Ta (tantalum) (Im-3m, no. 229) was studied in PBE+SOC, where its density of states within about 0.2 eV of the Fermi level equals 1.407 states/eV per atom and its mean Fermi velocity equals 5.716 10⁵ m/s.
RuCoNiSi₆ (ruthenium cobalt nickel silicide) (P3m1, no. 156) (+1.5% biaxial strain in the (0001) plane, other dimensions held) was studied in optB88-vdW, where its density of states within about 0.2 eV of the Fermi level equals 0.391 states/eV per atom.
gray tin (tin) (at 6 GPa) was studied in optB88-vdW, where its density of states within about 0.2 eV of the Fermi level equals 0.035 states/eV per atom.
intermetallic EuCa (P4/mmm, no. 123) was studied in PBEsol (remark: not the ground state; doubtful), where its density of states within about 0.2 eV of the Fermi level equals 1.663 states/eV per atom and its spin polarisation near the Fermi level equals 47.15 %.
Within AM05, Mn2PdZn (P4/mmm) (+1.2% biaxial strain in the (001) plane) (remark: not the ground state) is found to have a density of states within about 0.2 eV of the Fermi level of 0.661 states/eV per atom, a mean Fermi velocity of 4.223 10⁵ m/s, a spin polarisation near the Fermi level of -42.32 % and a largest spin moment on one atom of 3.615 μB.
Within r²SCAN, CCr₂N₂Nb (P3m1, no. 156) (on the lattice of NbW2CN2) (remark: doubtful) is found to have a density of states within about 0.2 eV of the Fermi level of 0.446 states/eV per atom.
Within PBE, TaZrCN (R3m) is found to have a density of states within about 0.2 eV of the Fermi level of 0.291 states/eV per atom and a mean Fermi velocity of 7.812 10⁵ m/s.
Within RPBE, HgS₂Sb (P3m1, no. 156) (on the lattice of HgSbSe2) (remark: doubtful) is found to have a density of states within about 0.2 eV of the Fermi level of 0.719 states/eV per atom and a mean Fermi velocity of 2.065 10⁵ m/s.
AsGaInN (R3m, no. 160) (+2% uniaxial strain along [0001], other dimensions held) was studied in PBE, where its density of states within about 0.2 eV of the Fermi level equals 0.122 states/eV per atom, its energy relative to the unstrained cell equals 3.705 meV/atom and its uniaxial stress, positive in tension equals 3.002 GPa.
CoNi3Si4 (Pm) (at 4 GPa) was studied in PBE, where its density of states within about 0.2 eV of the Fermi level equals 0.286 states/eV per atom.
PdNiGe₂ (palladium nickel germanide) (Pmn2₁, no. 31) (-2.4% biaxial strain in the (010) plane) was studied in PBE, where its density of states within about 0.2 eV of the Fermi level equals 0.281 states/eV per atom, its energy relative to the unstrained cell equals 7.509 meV/atom and its mean in-plane stress, positive in tension equals -3.159 GPa.
Within PBE+D3(BJ), SnTiSe₄ (tin titanium selenide) (P-3m1, no. 164) (on the lattice of SnGeSe4) is found to have a density of states within about 0.2 eV of the Fermi level of 0.210 states/eV per atom.
Within PBEsol, Ta3Nb3Ge2 (R32) (+1.5% uniaxial strain along [0001]) is found to have a density of states within about 0.2 eV of the Fermi level of 1.204 states/eV per atom, an energy relative to the unstrained cell of 1.729 meV/atom and a uniaxial stress, positive in tension of 2.397 GPa.
WC (tungsten carbide) (P6₃mc, no. 186) (on the lattice of WN) was studied in PBE (remark: doubtful), where its density of states within about 0.2 eV of the Fermi level equals 0.234 states/eV per atom.
Within PBEsol, Ti₂WNiSi₄ (titanium tungsten nickel silicide) (Pm, no. 6) is found to have a density of states within about 0.2 eV of the Fermi level of 0.495 states/eV per atom.
CoNi₂Si₆ (cobalt nickel silicide) (I4/mmm, no. 139) (at 1.5 GPa) was studied in PBE, where its density of states within about 0.2 eV of the Fermi level equals 0.146 states/eV per atom.
Ni₆GaSi (nickel gallium silicide) (P4/mmm, no. 123) (+2% uniaxial strain along [110], other dimensions held) was studied in WC, where its density of states within about 0.2 eV of the Fermi level equals 0.937 states/eV per atom.
BaAlSi (barium aluminum silicide) (P-6m2, no. 187) (-1% biaxial strain in the (0001) plane) was studied in r²SCAN+D3(BJ), where its density of states within about 0.2 eV of the Fermi level equals 0.460 states/eV per atom, its mean Fermi velocity equals 4.963 10⁵ m/s, its energy relative to the unstrained cell equals 2.555 meV/atom and its mean in-plane stress, positive in tension equals -1.542 GPa.
Within LDA (VWN), intermetallic CrNi₃ (R-3m, no. 166) (-2.4% biaxial strain in the (0001) plane) is found to have a density of states within about 0.2 eV of the Fermi level of 1.701 states/eV per atom, a mean Fermi velocity of 2.236 10⁵ m/s and a largest spin moment on one atom of 0.000 μB.
Within MS2, Ag3Cu2NiSn2 (Pmm2) is found to have a density of states within about 0.2 eV of the Fermi level of 0.332 states/eV per atom.
Within r²SCAN, IrTe2 (P-3m1) (+1.5% biaxial strain in the (11-20) plane, other dimensions held) is found to have a density of states within about 0.2 eV of the Fermi level of 0.566 states/eV per atom and a mean Fermi velocity of 5.576 10⁵ m/s.
Within PBEsol, L10 PdZn (+1.6% uniaxial strain along [001], other dimensions held) is found to have a density of states within about 0.2 eV of the Fermi level of 0.212 states/eV per atom, a mean Fermi velocity of 11.48 10⁵ m/s, an energy relative to the unstrained cell of 1.556 meV/atom and a uniaxial stress, positive in tension of 3.042 GPa.
intermetallic LaMnGa₂ (P4/mmm, no. 123) was studied in r²SCAN, where its density of states within about 0.2 eV of the Fermi level equals 0.493 states/eV per atom, its mean Fermi velocity equals 4.301 10⁵ m/s, its spin polarisation near the Fermi level equals -22.46 % and its largest spin moment on one atom equals 3.599 μB.
Within PBE, CN₂TaTi₂ (P3m1, no. 156) is found to have a density of states within about 0.2 eV of the Fermi level of 0.636 states/eV per atom, a spin polarisation near the Fermi level of 28.82 % and a largest spin moment on one atom of 0.526 μB.
intermetallic TaNbMo (P3m1, no. 156) (on the lattice of TaWMo) was studied in WC+SOC, where its density of states within about 0.2 eV of the Fermi level equals 0.891 states/eV per atom and its mean Fermi velocity equals 4.880 10⁵ m/s.
famatinite (Cu₃S₄Sb) was studied in LDA, where its density of states within about 0.2 eV of the Fermi level equals 0.208 states/eV per atom.
SeSnTe (P-3m1, no. 164) (on the lattice of WSeTe) was studied in r²SCAN+D3(BJ), where its density of states within about 0.2 eV of the Fermi level equals 0.527 states/eV per atom.
TiNiGe2 (Pmn21) was studied in PBE, where its density of states within about 0.2 eV of the Fermi level equals 0.485 states/eV per atom.
Within AM05, Hf3TiN4 (Pm-3m) is found to have a density of states within about 0.2 eV of the Fermi level of 0.384 states/eV per atom.
In the lab, Ru2FeSn (Fm-3m) shows an ordered moment of 3.16 μB (for Fe, at 15 K, by neutron diffraction, on a powder). Within LDA, Ru2FeSn (Fm-3m) (-1.2% biaxial strain in the (001) plane) is found to have a density of states within about 0.2 eV of the Fermi level of 0.867 states/eV per atom, a mean Fermi velocity of 2.922 10⁵ m/s, a spin polarisation near the Fermi level of 35.33 % and a largest spin moment on one atom of 2.923 μB.
Within PBE, AgAuB₄C₄ (P2/m, no. 10) is found to have a density of states within about 0.2 eV of the Fermi level of 0.253 states/eV per atom.
Within PBEsol, intermetallic Ag₂InSn (P3m1, no. 156) (+1.6% biaxial strain in the (0001) plane, other dimensions held) (remark: doubtful) is found to have a density of states within about 0.2 eV of the Fermi level of 0.382 states/eV per atom and an energy relative to the unstrained cell of 5.030 meV/atom.